DFT results

cubic K2AgAlCl6 (Fm-3m) / DFT (LDA) / calculated band-gap energy 1.95 eV
trigonal Nb7CrN8 (P-3m1) / SevenNet-l3i5 (machine-learned potential) / cell volume per atom 10.9 Å³/atom
tetragonal Pb4SnSe5 (I4/mmm), under biaxial strain of +3% in the (001) plane, other dimensions fixed / DFT-HSE06 / calculated band-gap energy 0.52 eV
MnP-type palladium monogermanide / LAK / density of states within about 0.4 eV of the Fermi energy 0.263 states/eV per atom
monoclinic ordered TiSnS2.5Se1.5 (Pm) / r²SCAN+D3(BJ) / cell volume per atom 22.5 Å³/atom
Cd3ICl5, isolated sheet / DFT-PBEsol (remark: doubtful) / ionisation energy 7.16 eV
CdPbS2 (P4/mmm) / DFT (LDA) / density of states within about 0.2 eV of the Fermi energy 0.137 states/eV per atom
tetragonal ordered PbTi0.5Zr0.5O3 (P4/mmm) / DFT-PBE / cell volume per atom 13.6 Å³/atom
monoclinic HfO2 (hafnium dioxide) (C2/m) / DFT-PBE (remark: doubtful) / directional harmonic mean hole mass ⟨1/m_h*⟩⁻¹ 4.846 mₑ
MnNi3O4 (P2/m), +2% biaxial strain in the (001) plane / DFT-PBEsol / density of states within about 0.4 eV of the Fermi energy 0.416 states/eV per atom / total energy per atom referenced to zero strain 6.920 meV atom⁻¹ / mean in-plane normal stress in the tension-positive convention 5.920 GPa
triclinic ordered In0.5Al0.5As0.5Sb0.25P0.25 (P1), P1-ordered, unlike-pair fraction 67% / MACE-MPA-0 (machine-learned potential) / B_0 61 GPa
orthorhombic FeCoB2 (Pmn21), uniaxially strained by +3% along [010] / DFT-PBEsol / unit-cell parameter a 2.947 Å / lattice constant b 5.372 Å / lattice constant c 3.898 Å / mass density 7.341 g/cm^3 / nearest-neighbor distance averaged over all atoms 1.946 Å / shortest Fe–X distance (X in the first shell) 2.114 Å
orthorhombic Nb2HfSi6 (C222), keeping the Nb2VSi6 lattice / DFT-PBEsol / density of states within about 0.2 eV of the Fermi energy 0.217 states/eV per atom
orthorhombic NiSn (Pnma) / MACE-MPA-0 (machine-learned potential) / cell volume per atom 17.0 Å³/atom; vs measured: NiSn (P63/mmc): volume 18.18 Å³/atom (diffraction)
trigonal CoCu (P3m1) / MACE-MPA-0 (machine-learned potential) / cell volume per atom 11.4 Å³/atom
trigonal GaAl2PAs2 (P3m1), uniaxially strained by -1% along [0001] / DFT-PBEsol / cell volume per atom 21.9 Å³/atom
rhombohedral Bi2RuFeO6 (R3), +3% biaxial strain parallel to (0001) / DFT-PBEsol / electronic density of states at the Fermi level N(E_F) 0.564 states/eV per atom / highest spin moment of any atom 3.617 μ_B / total energy per atom referenced to zero strain 16.38 meV atom⁻¹ / mean in-plane normal stress in the tension-positive convention 7.497 GPa
rhombohedral TiFeO3 (R3c) / DFT-PBE (remark: doubtful: the gap is so narrow that the bands may be crossed or inverted) / calculated band-gap energy 0.08 eV
alpha-titanium (P63/mmc), +0.8% biaxial strain parallel to (0001) / GFN1-xTB (tight binding) / cell volume per atom 18.5 Å³/atom; vs measured: unstrained Ti (P63/mmc): volume 17.64 Å³/atom (diffraction)
CdZnSn2O6 (R3) / SevenNet-0 (machine-learned potential) / cell volume per atom 12.7 Å³/atom
orthorhombic CaPb2V2O7 (Cmc21) / DFT-r2SCAN / highest spin moment of any atom 0.950 μ_B
tetragonal Cu3Ag3Sn2 (P4mm), at 5 gigapascals / DFT-PBE / unit-cell parameter a 3.289 Å / lattice constant c 12.21 Å / mass density 9.450 g/cm^3 / nearest-neighbor distance averaged over all atoms 2.738 Å / shortest Cu–X distance (X in the first shell) 2.691 Å / distance from Cu to its farthest first-shell neighbor 3.289 Å
orthorhombic SrCaNi5Zn5 (Cmm2), uniaxially strained by +3% along [100] / DFT-PBE / unit-cell parameter a 5.479 Å / lattice constant b 9.014 Å / lattice constant c 7.897 Å / mass density 6.370 g/cm^3 / nearest-neighbor distance averaged over all atoms 2.572 Å / shortest Zn–X distance (X in the first shell) 2.455 Å
CsCl-type ruthenium monosilicide / DFT-PBE / cell volume per atom 12.7 Å³/atom